HSE06 gives MgHgZnCdTe4 (space group Cm) an average volume per atom of 33.3 Å3/atom.
r2SCAN+rVV10 gives Pt₂Cu₅Ni (space group I4/mmm) an average volume per atom of 12.2 Å3/atom.
HISS gives In₇PAs₆ (space group R3m) (uniaxially strained by -1% along [11-20]) an average volume per atom of 27.3 Å3/atom.
SCAN+rVV10 predicts that InGa2N3 (space group I-4m2) has an average volume per atom of 12.6 Å3/atom.
r2SCAN+D3(BJ)-ATM gives C₂ClNO (space group P-1) (at 3 GPa) an average volume per atom of 14.3 Å3/atom.
r2SCAN+D4 predicts that Ca2Al2O5 (space group Ima2) has an average volume per atom of 11.2 Å3/atom.
PBEsol gives NiPtAl₂ (space group P4/mmm) (uniaxially strained by +0.8% along [001]) an average volume per atom of 13.2 Å3/atom.
SevenNet-0 (machine-learned potential) predicts that sodium zinc arsenate (space group I-4) has an average volume per atom of 15.6 Å3/atom.
SOGGA gives GaAl₃P₃Sb (space group Amm2) an average volume per atom of 22.2 Å3/atom.
PBEsol gives Tl₂ZrBr₆ (space group C2/m) an average volume per atom of 31.7 Å3/atom.
OFR2 gives SrPd₂As₂ (space group I4/mmm) an average volume per atom of 19.6 Å3/atom.
r2SCAN+SOC predicts that D022 TaNi3 (space group I4/mmm) (-3.6% biaxial strain in the (001) plane) has an average volume per atom of 11.6 Å3/atom. Measurements on unstrained TaNi3 (I4/mmm) find a volume of 12.26 Å³/atom (diffraction).
AM05 gives CsZnGaF6 (space group P312) an average volume per atom of 17.9 Å3/atom.
LDA gives Mo₂Si (space group I4/mmm) an average volume per atom of 14.0 Å3/atom.
HISS gives BaScLiSSe₂ (space group Cmcm) ((100)-plane biaxial strain: -1%) an average volume per atom of 23.0 Å3/atom.
HSE06 predicts that SrCaN4 (space group C2) (+1% uniaxial strain along [010]) has an average volume per atom of 14.3 Å3/atom.
PET-OMAD-S (machine-learned potential) gives Pb4SnSe3Te2 (space group R3m) an average volume per atom of 29.9 Å3/atom.
r2SCAN+D3(BJ) predicts that indium antimonide (space group P4/nmm) has an average volume per atom of 28.9 Å3/atom. Measurements on InSb (F-43m) find a volume of 33.98 Å³/atom (diffraction).
PET-OMAD-S (machine-learned potential) gives Ag₃AuAl₄ (space group I4mm) an average volume per atom of 16.3 Å3/atom.
PBEsol predicts that aluminum monoxycarbide (space group P-4m2) ((001)-plane biaxial strain: +1%) has an average volume per atom of 11.1 Å3/atom.
SevenNet-0 (machine-learned potential) predicts that Zn₄OTe₂S (space group P-42m) has an average volume per atom of 22.4 Å3/atom.
r2SCAN+D3(BJ) gives zinc silicon nitride (space group R3m) ((10-10)-plane biaxial strain: -1%) an average volume per atom of 10.2 Å3/atom.
r2SCAN gives Cd₂HfZn₃ (space group P4/mmm) an average volume per atom of 17.6 Å3/atom.
PET-OMAD-S (machine-learned potential) predicts that CaSn2S3 (space group I4/mmm) (+1% uniaxial strain along [100]) has an average volume per atom of 23.5 Å3/atom.
SCAN predicts that Ti₄Mg₃ (space group P6/mmm) has an average volume per atom of 18.6 Å3/atom.
OFR2 gives NbAu (space group Pmma) an average volume per atom of 17.0 Å3/atom.
r2SCAN gives PtCoO₂ delafossite ((10-10)-plane biaxial strain: +3%) an average volume per atom of 10.6 Å3/atom.
r2SCAN predicts that ScTiAuGa (space group P4mm) has an average volume per atom of 17.5 Å3/atom.
OFR2 predicts that Mg₅ZnO₆ (space group R32) has an average volume per atom of 11.0 Å3/atom.
r2SCAN predicts that TiNbWAl (space group P4mm) (at 7.5 GPa) has an average volume per atom of 15.8 Å3/atom.
PBEsol gives Ir₂Al₃ (space group I4/mmm) an average volume per atom of 13.9 Å3/atom.
LDA gives ZrZnCu (space group P-6m2) an average volume per atom of 14.6 Å3/atom.